| formula | space group | measured | theory | result |
|---|---|---|---|---|
| MgNiAl₄ | Cmcm, #63 | - | DFT-r2SCAN | absorption cross section per unit volume of a small sphere in water from 400 to 700 nm 9.5 μm²/μm³; absorption cross section per unit volume of a small sphere in water from 700 to 1350 nm 3.1 μm²/μm³ |
| LiAgPuS3 | P21/m | - | DFT-r2SCAN | electron effective mass for density of states calculations 11 m0; effective conduction band density of states (300 K) 9.6e+20 per cm³; CB1–CB2 separation within the CBM spin channel 0.00 eV; m_h 2.2 m0; DOS effective mass m*_DOS (holes) 2.9 m0; effective valence band density of states (300 K) 1.2e+20 per cm³ |
| C₂H₂KN₉ | P2₁/c, #14 | - | r2SCAN+SOC | energy separation of the spin-split valence bands 0.00 meV; k-linear spin-splitting coefficient of the valence band 0.00 eV Å; conduction band spin-splitting energy 0.00 meV; spin-splitting strength α in the conduction band 0.00 eV Å |
| CsNaNbOF₅ | Pbcn, #60 | - | DFT-HSE06 | calculated smallest direct band-gap energy E_g,dir 6.45 eV; calculated band gap in the presence of spin-orbit coupling 6.43 eV |
| ordered MoSe₀.₅S₁.₅ | P6̄m2, #187 | - | r2SCAN+rVV10 | Mo 4d orbital occupancy per atom 5.2; Mo 4d-band center vs. VBM (occupied states) -3.50 eV; Se 4p orbital occupancy per atom 4.2; Se 4p-band center vs. VBM (occupied states) -3.33 eV; S 3p orbital occupancy per atom 4.3; S 3p-band center vs. VBM (occupied states) -3.98 eV |
| Ba₂YCu₂F₁₁ | P3₂, #145 | - | DFT-r2SCAN | E above hull 56 meV/atom; cohesive energy E_c 4.96 eV atom⁻¹; calculated density 5.02 g/cc |
| KBiGeS₄ | P2₁/c, #14 | volume = 26.33 Å³/atom (93 K, diffraction) | r2SCAN+rVV10 | mean atomic volume 26 Å^3/atom |
| Sc6MgBi2 | P-62m | - | DFT-r2SCAN | g(E_F) 0.82 per eV per atom |
| La2Zn2Si3 | Cmcm | - | DFT-r2SCAN | spectral reflectance R(λ) at 450 nm 48 %; spectral reflectance R(λ) at 550 nm 52 %; spectral reflectance R(λ) at 633 nm 55 %; spectral reflectance R(λ) at 650 nm 56 % |
| CsFe₂Cl₆ | C2, #5 | - | r2SCAN+U+rVV10 | conduction-band effective mass along c 4.2 m0 |
| HfCrAs₂ | P3̄m1, #164 | - | DFT-r2SCAN | CIE L* 70; CIE 1976 a* coordinate 4; color parameter b* -1; CIELAB chroma 4 |
| NiCo₂Ti₃(PO₄)₆ | R3, #146 | - | r2SCAN+U | shortest P–O distance 1.48 Å; shortest Ti–O distance 1.86 Å; shortest Ni–O distance 1.97 Å; shortest Co–O distance 2.11 Å |
| ErCu2PuO2S2 | P4mm | - | DFT-r2SCAN | local magnetic moment on Pu excluding 4f moments 4.29 μB |
| Rb₃AsBr₆ | P2₁/c, #14 | - | r2SCAN+rVV10 | m_e* along b 1.1 m0; electron effective mass along the a axis 1.9 m0; electron effective mass perpendicular to the ab plane 4.5 m0 |
| Fe₆AlSn | P4/mmm, #123 | - | DFT-r2SCAN | shortest Fe–Al distance 2.53 Å; nearest-neighbour spacing d(Fe–Fe) 2.53 Å; shortest Fe–Sn distance 2.65 Å |
| Mg₂IrPt | Fm3̄m, #225 | - | DFT-r2SCAN | spectral reflectance R(λ) at 450 nm 61 %; spectral reflectance R(λ) at 550 nm 68 %; spectral reflectance R(λ) at 633 nm 69 %; spectral reflectance R(λ) at 650 nm 70 % |
| V₂IrGa | Immm, #71 | - | DFT-r2SCAN | CIE L* 79; CIE 1976 a* coordinate 1; color parameter b* 1; CIELAB chroma 1 |
| Rb₃CuMg₂Cl₉ | C2/m, #12 | - | r2SCAN+rVV10 | electron effective mass for density of states calculations 3.9 m0; effective conduction band density of states (300 K) 1.9e+20 per cm³; CB1–CB2 separation within the CBM spin channel 3.63 eV; m_h 2.9 m0; DOS effective mass m*_DOS (holes) 4.9 m0; effective valence band density of states (300 K) 2.8e+20 per cm³ |
| NiSiF6 | R-3 | - | r2SCAN+U | θ_CW -0.45 K |
| Cr₄AuGaC₂ | P6̄m2, #187 | - | DFT-r2SCAN | magnetic moment per atom 0.0 μB/atom |
| TlSr₂LaS₄ | P2/m, #10 | - | r2SCAN+rVV10 shifted to the HSE06 gap | calculated offset of the absorption onset above the band gap 1.67 eV; photon energy hν at the 10 per micron onset of direct absorption 3.68 eV; 589 nm absorption coefficient due to k-conserving transitions 0.23 per μm; photovoltaic efficiency limit of a 0.5 μm film from direct optical transitions 3.9 % |
| Li₃Sc₃ZrS₈ | R3̄m, #166 | - | DFT-r2SCAN | E above hull 5 meV/atom; cohesive energy E_c 5.05 eV atom⁻¹; calculated density 2.90 g/cc |
| AgCoTeO₆ | Cc, #9 | - | r2SCAN+U | E above hull 58 meV/atom; calculated density 6.21 g/cc; formation energy per atom including spin-orbit coupling -0.837 eV atom⁻¹ |
| Ba₂YAlO₅ | P2₁/c, #14 | - | DFT-r2SCAN | calculated smallest direct band-gap energy E_g,dir 4.49 eV |